Calculated properties

crystal  symmetry  system  theory  remark  result  lab value
rhombohedral TiV3O6  R3  -  PBEsol  -  magnetic moment 0.3 μ_B/atom  -
rhombohedral Ta2W4Mo  R-3m  -0.8% uniaxial strain along [0001]  EAM (force field)  -  ΔE vs. the undeformed cell 1.089 meV atom⁻¹; uniaxial stress σ (positive in tension) -2.691 GPa  -
cubic Rb2CaMgF6  Fm-3m  at 1.5 GPa  HSE06  -  calculated electronic band gap 9.3 eV  -
monoclinic Cd3InGa2Sb3S3  Cm  -  PBEsol  -  average volume per atom 28 Å³/atom  -
trigonal Ca2CdO3  P-3m1  on the lattice of Ca2MgO3  r²SCAN+D4  without LO-TO splitting  highest Γ-point phonon frequency 572 cm^-1  -
triclinic Ga2Si4O11  P-1  -  TASK  -  me* 0.59 m_0  -
orthorhombic GaAlNP  Pmc21  at 3 GPa  mBJ  -  calculated electronic band gap 1.2 eV  -
rhombohedral Ga7P3N2Sb2  R3m  -  PBEsol  -  average volume per atom 20 Å³/atom  -
SrCo3Ga2  P6/mmm  -  LDA  doubtful  magnetic moment 0.2 μ_B/atom  -
La3YO6  Cm  -  PET-OMat-S (machine-learned potential)  -  ΔH_mix relative to La2O3 (P-3m1) and Y2O3 (P-3m1) 16.82 meV atom⁻¹  -
cubic Ba2AuAs  Fm-3m  -  HSE06  -  calculated electronic band gap 0.9 eV  -
orthorhombic SrGaSi  Pmmm  -  optPBE-vdW  -  average volume per atom 24 Å³/atom  -
wurtzite ZnS  -  +2.25% shear strain between [1-100] and [0001]  vdW-DF3-opt2  -  wavenumber of the lowest-lying optical phonon at the Brillouin zone centre (negative if imaginary) 67.25 cm^-1  -
orthorhombic Na2Ag2Al  Immm  -  PBEsol  -  enthalpy of formation 0.0 eV per atom  -
Y3SeP2  Immm  -  r2SCAN  -  B0 89 GPa  -
rhombohedral Pb4SSe2Te  R3m  -  SevenNet-l3i5 (machine-learned potential)  -  single-crystal elastic constant C44 32.86 GPa; Poisson's ratio (Hill) 0.291; vL (polycrystal) 3.064 km s⁻¹; transverse elastic wave velocity in the polycrystal 1.662 km s⁻¹; θD from elastic constants 176.6 K  -
tetragonal GdPt5Al2  I4/mmm  -  LDA  -  magnetic moment 0.9 μ_B/atom  -
tetragonal CdIn2S4  I4/m  -  HSE06  -  a-axis lattice constant 7.486 Å; c 6.701 Å; theoretical density 4.159 g/cc; average nearest-neighbor distance ⟨dNN⟩ 2.508 Å; average distance from In to its 4 nearest neighbors 2.488 Å  CdIn2S4 (cadmoindite, Fd-3m): density = 4.85 g/cm³ (given as specific gravity)
layered perovskite Rb2MnF4  -  -  HSE12  not the ground state  average volume per atom 18 Å³/atom  -
tetragonal YCoAl5  P4/mmm  +1% uniaxial strain along [100]  PBEsol+DMFT  -  long-time d-shell moment in the paramagnet (maximum over sites) 0.065 Bohr magnetons; max. instantaneous d moment 1.320 Bohr magnetons; m*/m_band 1.089  -
α-Ga2O3  R-3c  +1.5% uniaxial strain along [1-100]  r2SCAN  -  a-axis lattice constant 5.033 Å; c 13.40 Å; theoretical density 6.420 g/cc; average nearest-neighbor distance ⟨dNN⟩ 1.922 Å; smallest first-neighbour distance of gallium 1.919 Å; largest Ga–ligand distance in the first coordination shell 2.099 Å  unstrained Ga2O3 (corundum, R-3c): density = 6.44 g/cm³ (calculated from unit cell); unstrained Ga2O3 (α (corundum type), R-3c): a = 4.979, c = 13.429 Å (297 K, X-ray diffraction)
pseudocubic Si3P4  P-43m  -  MACE-MPA-0 (machine-learned potential)  -  average volume per atom 19 Å³/atom  -
triclinic Tl2SeSO5  P1  -  r2SCAN  -  hole eff. mass (directional harmonic avg.) 1.457 m_0  -
orthorhombic AlPO4  Cmmm  -  PBEsol  -  average volume per atom 8 Å³/atom  AlPO4 (P3221): volume = 12.88 Å³/atom (298 K, diffraction)
BaMgPt2In  I-4m2  on the lattice of BaMgPt2Al  SCAN  -  DOS within ~0.2 eV of EF 0.441 states/eV per atom  -
orthorhombic Cd4MgSe2Te3  Imm2  -  PET-OMat-S (machine-learned potential)  -  wavenumber of the lowest-lying optical phonon at the Brillouin zone centre (negative if imaginary) 29.72 cm^-1  -
tetragonal Li2InGaTe4  I-4  at 8 GPa  r²SCAN+SOC  -  average volume per atom 26 Å³/atom  -
Li2YRhO4  P2/m  on the lattice of Li2ScRhO4  r2SCAN  -  calculated electronic band gap 1.8 eV  -
tetragonal SrPdSi3  I4mm  -  PBEsol+SOC  -  DOS within ~0.2 eV of EF 0.324 states/eV per atom  -
trigonal W2MnSe4Te2  P3m1  -  optB88-vdW  not the ground state  average volume per atom 23 Å³/atom  -
AgZnVSO3  P1  -  PBEsol+U  -  me* 1.78 m_0  -
hexagonal SrPdP  P63/mmc  -  PBEsol  -  DOS within ~0.2 eV of EF 0.600 states/eV per atom; Voigt–Reuss–Hill shear modulus 34.75 GPa; polycrystalline Young's modulus (Hill) 91.46 GPa; single-crystal elastic constant C11 159.2 GPa; single-crystal elastic constant C12 98.40 GPa; single-crystal elastic constant C13 41.20 GPa  -